When V4C3 [Cmmm] is calculated with GGA-PBEsol, the ρ(300 K) is 24.8 μΩ cm.

When KNaMg2P2 [P4mm] is calculated with PET-MAD-S 1.6+D3(BJ) (machine-learned potential), the E_f is -0.80 eV/atom.

We ran SCAN+rVV10 on In5Ga2P5As2 [R3m] ((0001)-plane biaxial strain: +1.5%) and found that its calculated minimum direct band gap is 0.314 eV.

When BaSrZn2SiSn [P3m1] is calculated with GGA-PBEsol (remark: doubtful), the Drude plasma energy ħω_p averaged over directions is 2.263 eV, the intraband plasma energy for polarisation parallel to the basal plane is 2.698 eV, the ħω_p,c is 0.895 eV and the ρλ along the c-axis is 190.3 10⁻¹⁶ Ω m².

We ran TM on Ga4NP2As [R3m] (at a pressure of 6 GPa) (remark: doubtful: the cell isn't fully relaxed) and found that its volume per atom is 17.4 Å³/atom.

When YGaN2 [P2/m] is calculated with r²SCAN, the directionally averaged hole effective mass (harmonic mean) is 0.420 m0.

We ran PET-MAD-S 1.6 (machine-learned potential) on GaSb [Pa-3] and found that its E_f is -0.11 eV/atom. Experiment gives GaSb (F-43m) a formation enthalpy of -41.9 kJ/mol.

We ran GGA-PBEsol on wurtzite GaAs (+3% (11-20) biaxial strain, out-of-plane dimension fixed) (remark: without LO-TO splitting) and found that its highest optical phonon frequency at Γ is 251 cm-1. As measured, GaAs (P63mc) has a highest zone-centre phonon of 267 cm⁻¹ (nanostructure, Raman scattering at room temperature).

When Ga2S2Te [I4_1md] is calculated with DFT-LDA, the volume per atom is 24.3 Å³/atom.

We ran r²SCAN on LaMn2Si2 [I4/mmm] and found that its D(E) averaged from about 0.2 eV below to about 0.2 eV above E_F is 0.641 states/eV per atom and its spin polarisation in the vicinity of the Fermi level is -45.12 %.

When Mn2P [I4/mcm] is calculated with PET-OMAD-S (machine-learned potential), the volume per atom is 10.5 Å³/atom. In the lab, Mn2P (P-62m) shows a volume of 12.26 Å³/atom (diffraction).

We ran PET-OMat-S (machine-learned potential) on HfTaZn2 [P4/mmm] and found that its bulk modulus K is 125 GPa.

When OsGa3 [P42/mnm] (at 6 GPa) is calculated with Hartree-Fock+SOC, the calculated bandgap is 5.67 eV.

When Ag4CaAs2 [R-3m] (constrained to the Ag4CaSb2 lattice) is calculated with TM, the calculated bandgap is 0.00 eV.

When Ca2DyO3 [P-3m1] is calculated with PBEsol+SOC, the D(E) averaged from about 0.2 eV below to about 0.2 eV above E_F is 0.798 states/eV per atom, the largest on-site spin moment is 4.399 μB and the maximum absolute site-resolved orbital moment m_orb is 2.958 μB.

When Li3P [Pm-3n] is calculated with GGA-PBEsol (remark: without LO-TO splitting), the highest optical phonon frequency at Γ is 592 cm-1.

When Na2PbGeS4 [I-42m] is calculated with r²SCAN, the calculated bandgap is 2.71 eV.

When Sn4SSe2Te [R3m] is calculated with r²SCAN (remark: doubtful: the gap is so narrow that the bands may be inverted), the directionally averaged hole effective mass (harmonic mean) is 0.301 m0.

When Ta5Mo2 [R-3m] is calculated with EAM (force field), the volume per atom is 17.3 Å³/atom.

When SrCuSn3 [I4mm] is calculated with DFT-LDA, the calculated bandgap is 0.00 eV.

We ran r²SCAN on cubic CaZrO3 and found that its volume per atom is 13.9 Å³/atom. Experiment gives it a volume of 12.99 Å³/atom (diffraction).

We ran GGA-PBEsol on TiWGe [I4mm] and found that its volume per atom is 15.2 Å³/atom.

We ran r2SCAN+D3(BJ) on Cs2AgAlCl6 [Fm-3m] and found that its calculated minimum direct band gap is 2.878 eV.

When RaInO6I [P312] is calculated with DFT-LDA, the total (electronic + ionic) dielectric constant is 9.5.

When AgInGeSe4 [I-4] is calculated with r²SCAN (remark: without LO-TO splitting), the highest optical phonon frequency at Γ is 273 cm-1.

When Ta3NbRu4 [Imm2] is calculated with GGA-PBEsol, the polycrystalline longitudinal sound velocity is 5.023 km s⁻¹, the transverse elastic wave velocity in the polycrystal is 2.125 km s⁻¹ and the θ_D from the mean sound velocity is 287.0 K.

When MoTa2NbC4 [Pmmm] is calculated with GGA-PBEsol, the volume per atom is 10.8 Å³/atom.

We ran DFT-LDA on Sn2TiS3Se3 [P3m1] (at a pressure of 1 GPa) (remark: doubtful: the gap is so narrow that the bands may be crossed or inverted) and found that its calculated minimum direct band gap is 0.258 eV.

We ran HSE on CrPt2Ni [P4/mmm] and found that its calculated bandgap is 0.00 eV.

When SrCa2NSb [P4/mmm] is calculated with WC (remark: doubtful: the gap is so narrow that the bands may be inverted), the directionally averaged hole effective mass (harmonic mean) is 0.130 m0.

When Al5P3As2 [I-4m2] is calculated with SOGGA, the volume per atom is 21.3 Å³/atom.

When orthorhombic AgCNS is calculated with PET-OMAD-S+D3(BJ) (machine-learned potential), the volume per atom is 17.9 Å³/atom. Experiment gives it a volume of 20.16 Å³/atom (diffraction).